DFT results

compound; space group; case; method; remark; effective mass of electrons [mₑ]; lab value
C18H16Cl2N4Pd; P-1; -; LDA; doubtful; 8.98; -
BaGeBr6; #225; -; PBEsol; -; 0.41; -
SrCaS2O8; R-3; +1.6% uniaxial strain along [0001]; r2SCAN; -; 0.49; -
ZnS; P3m1; +2% biaxial strain in the (10-10) plane, other dimensions held; r2SCAN; -; 0.19; unstrained ZnS (F-43m): electron mass 0.2 m_e (infrared cyclotron resonance in pulsed fields)
PbMg4S3Se2; #44; on the lattice of PbCd4S3Se2; r2SCAN; -; 1.38; -
Sr2Ca2SiGe; #74; -1.5% biaxial strain in the (001) plane; r2SCAN; -; 0.42; -
sigma-nickel pyrophosphate; -; -; r2SCAN; "not the ground state; doubtful"; 3.34; -
Zn4SeSTe2; #82; -; r2SCAN; -; 0.13; -
strontium magnesium lead nitride SrMg3PbN4; #8; +1.5% uniaxial strain along [001]; PBEsol; -; 0.12; -
BaSrTe2O8; #164; -; PBEsol; -; 0.51; -
In2GaSe2S; P3m1; at 1.5 GPa; GLLB-SC; -; 0.14; -
CsRb3P2Br10; #25; -; r2SCAN; doubtful; 0.66; -
K3SiCl7; #127; -; r2SCAN; -; 1.04; -
C18H10Cl2O2S2; #2; -3.6% uniaxial strain along [100]; LAK; doubtful; 7.34; -
chrysene (C18H12); -; at 2 GPa; r2SCAN+D3(BJ); -; 1.00; -
PbBrCl; Cmmm; -; r2SCAN; -; 0.34; -
CaAgTeF; P4/nmm; +0.5% uniaxial strain along [001]; HSE06; -; 0.24; -
TiSHCl; #160; -; mTASK; -; 1.99; -
strontium stannate; #74; -1% biaxial strain in the (100) plane; LMBJ; -; 0.37; -
C32H30O8S2; #2; at 1.5 GPa; r2SCAN+D3(BJ); doubtful: the cell isn't fully relaxed; 3.98; -
InAl3As3P; #38; -; HSE06; -; 0.31; -
C2H6Hg; #14; +3.38% shear strain between [001] and [010]; HSE06+D3; -; 0.95; -
Cs2Rb2AuBr2Cl; #10; -; PBEsol; doubtful; 0.63; -
ZrS3; Cmcm; +1.5% uniaxial strain along [001]; rev-vdW-DF2; -; 0.81; -
ZnHF; Pmn21; on the lattice of MgHF; PBEsol; -; 0.31; -
lithium aluminum lead oxide LiAlPb2O6; #162; -; r2SCAN; -; 0.11; -
SiH8; #119; at 2 GPa; vdW-DF-C09; doubtful; 0.61; -
strontium calcium fluoride SrCaF4; #123; -3% biaxial strain in the (001) plane, other dimensions held; HSE06; -; 0.58; -
Ba2Pd2SeS3; #46; -; r2SCAN; -; 0.54; -
ruthenium bismuth bromide RuBi4Br2; #87; +3% biaxial strain in the (110) plane; r2SCAN+D3(BJ); doubtful: the cells may differ in a second way, such as a distortion that only some of them made, so their differences needn't come from the stated change; 0.64; -
TiMoTaO6; P-31c; -; r2SCAN; -; 0.80; -
C26H18N4Ni; Cmc21; at 1.5 GPa; rVV10; doubtful: the cell isn't fully relaxed; 2.23; -